1. CrNb3Se10 [Cm]: r²SCAN+rVV10 (remark: the magnetic order is undecided) maximum local magnetic moment 2.79 μB, μ_0M_s 0.09 T, magnitude of the spin polarization at the Fermi level 32 %
2. Cr12Rh17 [I-43m]: r2SCAN meta-GGA maximum local magnetic moment 2.33 μB, μ_0M_s 0.00 T, magnitude of the spin polarization at the Fermi level 0.00 %, energy gain of the FM state over the most stable alternative spin configuration -189 meV per magnetic atom
3. Sc3C [R-3m]: r2SCAN meta-GGA maximum local magnetic moment 0.67 μB, μ_0M_s 0.00 T, magnitude of the spin polarization at the Fermi level 0.00 %, energy gain of the FM state over the most stable alternative spin configuration -30 meV per magnetic atom
4. SrLaNiRuO6 [Cm]: r2SCAN meta-GGA maximum local magnetic moment 1.59 μB, μ_0M_s 0.00 T, energy gain of the FM state over the most stable alternative spin configuration -19 meV per magnetic atom
5. La4Os6O19 [I23]: r2SCAN meta-GGA maximum local magnetic moment 0.63 μB, μ_0M_s 0.06 T, magnitude of the spin polarization at the Fermi level 94 %, energy gain of the FM state over the most stable alternative spin configuration -29 meV per magnetic atom
6. Ba6La2Fe4O15 [Cc]: r²SCAN+U (remark: the magnetic order is undecided) maximum local magnetic moment 3.84 μB, μ_0M_s 0.27 T, energy gain of the FM state over the most stable alternative spin configuration -59 meV per magnetic atom
7. Li5Ni3Sn2O10 [P1]: r²SCAN+U maximum local magnetic moment 1.67 μB, μ_0M_s 0.00 T, energy gain of the FM state over the most stable alternative spin configuration -32 meV per magnetic atom
8. CoS2 [Pa-3]: r2SCAN meta-GGA maximum local magnetic moment 1.05 μB, μ_0M_s 0.28 T, magnitude of the spin polarization at the Fermi level 100 %, energy gain of the FM state over the most stable alternative spin configuration 69 meV per magnetic atom [experiment: ordered moment 0.9 μB (pyrite, for Co, 2 K), saturation moment per atom 0.28 μB (bulk, printed per Co atom)]
9. VSe2Br2 [P-1]: r²SCAN+rVV10 maximum local magnetic moment 0.58 μB, μ_0M_s 0.00 T
10. TaCd7Zn8Sn16Sb32 [P-4]: r²SCAN+rVV10 (remark: the magnetic order is undecided) maximum local magnetic moment 0.99 μB, μ_0M_s 0.01 T, magnitude of the spin polarization at the Fermi level 7 %, energy gain of the FM state over the most stable alternative spin configuration 2 meV per magnetic atom
11. La3GaSi3 [Imm2]: r2SCAN meta-GGA (remark: the magnetic order is undecided) maximum local magnetic moment 0.16 μB, μ_0M_s 0.07 T, magnitude of the spin polarization at the Fermi level 6 %, energy gain of the FM state over the most stable alternative spin configuration 2 meV per magnetic atom
12. Bi25O38 [P1]: r²SCAN+rVV10 (remark: the magnetic order is undecided) maximum local magnetic moment 0.25 μB, μ_0M_s 0.01 T, energy gain of the FM state over the most stable alternative spin configuration 0.0 meV per magnetic atom
13. monoclinic TiO: r2SCAN meta-GGA (remark: the magnetic order is undecided) maximum local magnetic moment 0.23 μB, μ_0M_s 0.00 T, magnitude of the spin polarization at the Fermi level 0.00 %, energy gain of the FM state over the most stable alternative spin configuration -3 meV per magnetic atom
14. HfRh2Au [P4/mmm]: r2SCAN meta-GGA (remark: the magnetic order is undecided) maximum local magnetic moment 0.23 μB, μ_0M_s 0.08 T, magnitude of the spin polarization at the Fermi level 34 %, energy gain of the FM state over the most stable alternative spin configuration 3 meV per magnetic atom
15. Fe2Zn [P-3m1]: r2SCAN meta-GGA maximum local magnetic moment 2.57 μB, μ_0M_s 1.53 T, magnitude of the spin polarization at the Fermi level 29 %, energy gain of the FM state over the most stable alternative spin configuration 66 meV per magnetic atom
16. LiCu3W4O16 [P1]: r2SCAN meta-GGA maximum local magnetic moment 0.68 μB, μ_0M_s 0.00 T, energy gain of the FM state over the most stable alternative spin configuration -12 meV per magnetic atom
17. Co2Ir [Cm]: r2SCAN meta-GGA maximum local magnetic moment 2.08 μB, μ_0M_s 1.39 T, magnitude of the spin polarization at the Fermi level 46 %, energy gain of the FM state over the most stable alternative spin configuration 69 meV per magnetic atom
18. MnFeGa2 [P4/mmm]: r2SCAN meta-GGA maximum local magnetic moment 3.35 μB, μ_0M_s 0.00 T, magnitude of the spin polarization at the Fermi level 0.00 %, energy gain of the FM state over the most stable alternative spin configuration -88 meV per magnetic atom
19. Ba8BiCr7F40 [P1]: r²SCAN+U (remark: the magnetic order is undecided) maximum local magnetic moment 2.38 μB, μ_0M_s 0.04 T, energy gain of the FM state over the most stable alternative spin configuration -1 meV per magnetic atom
20. Zr2TiAl [Fm-3m]: r2SCAN meta-GGA maximum local magnetic moment 1.61 μB, μ_0M_s 0.36 T, magnitude of the spin polarization at the Fermi level 39 %, energy gain of the FM state over the most stable alternative spin configuration 11 meV per magnetic atom
21. CrZr8Ge7O32 [I-4]: HSE06 hybrid DFT (remark: the magnetic order is undecided) maximum local magnetic moment 1.56 μB, μ_0M_s 0.05 T
22. Sc16IrC8 [P-3m1]: r2SCAN meta-GGA maximum local magnetic moment 0.11 μB, μ_0M_s 0.00 T, magnitude of the spin polarization at the Fermi level 0.00 %
23. CaCuF4 [I4/mcm]: r²SCAN+U+rVV10 maximum local magnetic moment 0.80 μB, μ_0M_s 0.00 T, energy gain of the FM state over the most stable alternative spin configuration -1 meV per magnetic atom
24. Ag26CrF27 [Fm-3m]: r2SCAN meta-GGA (remark: the magnetic order is undecided) maximum local magnetic moment 2.41 μB, μ_0M_s 0.04 T, magnitude of the spin polarization at the Fermi level 1 %
25. LiEuH3 [Pm-3m]: r2SCAN meta-GGA maximum local magnetic moment 6.76 μB, μ_0M_s 1.58 T, magnitude of the spin polarization at the Fermi level 100 %, energy gain of the FM state over the most stable alternative spin configuration 26 meV per magnetic atom
26. Ti4C3Bi [R-3m]: r2SCAN meta-GGA (remark: the magnetic order is undecided) maximum local magnetic moment 0.23 μB, μ_0M_s 0.09 T, magnitude of the spin polarization at the Fermi level 33 %, energy gain of the FM state over the most stable alternative spin configuration -1 meV per magnetic atom
27. Mg15PdS16 [Im-3m]: r²SCANh maximum local magnetic moment 1.08 μB, μ_0M_s 0.00 T
28. Hg24Zn7TcSe32 [I-42m]: r²SCAN+rVV10 maximum local magnetic moment 3.09 μB, μ_0M_s 0.00 T, magnitude of the spin polarization at the Fermi level 0.00 %, energy gain of the FM state over the most stable alternative spin configuration -11 meV per magnetic atom
29. Ne63Ag [Fm-3m]: rev-vdW-DF2 (remark: the magnetic order is undecided) maximum local magnetic moment 0.51 μB, μ_0M_s 0.01 T
30. Ni2MnTe3 [P21/m]: r2SCAN meta-GGA (remark: the magnetic order is undecided) maximum local magnetic moment 3.85 μB, μ_0M_s 0.00 T, magnitude of the spin polarization at the Fermi level 0.00 %, energy gain of the FM state over the most stable alternative spin configuration -3 meV per magnetic atom
31. Mn7F16 [P-1]: r²SCAN+U maximum local magnetic moment 4.26 μB, μ_0M_s 0.88 T, energy gain of the FM state over the most stable alternative spin configuration -5 meV per magnetic atom
32. Ba7NiTa16O48 [Cm]: GGA-PBEsol (remark: the magnetic order is undecided) maximum local magnetic moment 1.47 μB, μ_0M_s 0.02 T, energy gain of the FM state over the most stable alternative spin configuration 0.0 meV per magnetic atom